PET-MAD-S 1.6 (machine-learned potential) gives Al₃Hf₂C₄ (#194) a V/N of 11.7 Å³ per atom. GGA-PBEsol gives PdNi₃ (#225) (pressurized to 8 GPa) an average DOS within approximately ±0.2 eV of the Fermi level of 1.596 states/eV per atom, a spin polarisation of the electronic states near the Fermi level of -61.30 % and a highest spin moment of any atom of 0.663 μ_B. MACE-MPA-0 (machine-learned potential) gives AlGaAsSb (#25) (under uniaxial strain of -2% in the [100] direction) an energy difference ΔE with respect to the unstrained lattice of 2.735 meV/atom and a uniaxial stress (+ tensile, − compressive) of -1.651 GPa. MACE-MPA-0 (machine-learned potential) gives Zn₃MgO₄ (#7) an E_form of -1.87 eV atom⁻¹. rev-vdW-DF2 predicts that GaB₃N₃As (#8) (pressurized to 4 GPa) (remark: doubtful: the gap is so narrow that the bands may be inverted) has an average electron effective mass of 0.68 m_e. HSE predicts that a two-dimensional (2D) nanosheet of MgMnSSe (keeping the MnFeSSe lattice) has a magnetic moment of 1.25 Bohr magnetons per atom. WC gives Zn6S2Se3Te (P3m1) a V/N of 22.2 Å³ per atom. PBE+D3(BJ) predicts that WTiS₃Se (#156) (ε_biax = +1.5% in the (0001) plane) has a V/N of 18.8 Å³ per atom. GGA-PBEsol gives Nb (Im-3m) (at 16 GPa) an average DOS within approximately ±0.2 eV of the Fermi level of 1.373 states/eV per atom and a mean Fermi speed of 6.091 10⁵ m/s. revPBE predicts that β-NaFeO2-type ZnGeN₂ has an average electron effective mass of 0.18 m_e. GGA-PBEsol gives AlGa₃N₂As₂ (#35) (+1% (001) biaxial strain, out-of-plane dimension fixed) a theoretical bandgap of 0.00 eV. GGA-PBEsol gives Co₆MoW (#187) (applied [11̄00]–[0001] shear of +1.8%) a magnetic moment of 0.19 Bohr magnetons per atom. LDA gives B2 AgMg (#221) a V/N of 17.0 Å³ per atom. When it is measured, the volume is 18.00 Å³/atom (diffraction). r²SCAN predicts that TiSiC₂ (#156) (+4.5% axial strain along [11̄00] at fixed cross-section) has a mean nearest-neighbor separation of 1.956 angstrom, a smallest first-neighbour distance of silicon of 1.902 angstrom and a maximum first-shell bond length around silicon of 2.009 angstrom. GGA-PBEsol predicts that anatase-type SnO₂ (remark: without LO-TO splitting) has a highest optical phonon frequency at Γ of 724 cm^-1. In experiments on SnO2 (rutile, P42/mnm), the highest zone-centre phonon is 779.5 cm⁻¹ (powder, 80 K, Raman spectroscopy). HSE03 predicts that AlCuI₃Br (#8) has a theoretical bandgap of 1.40 eV.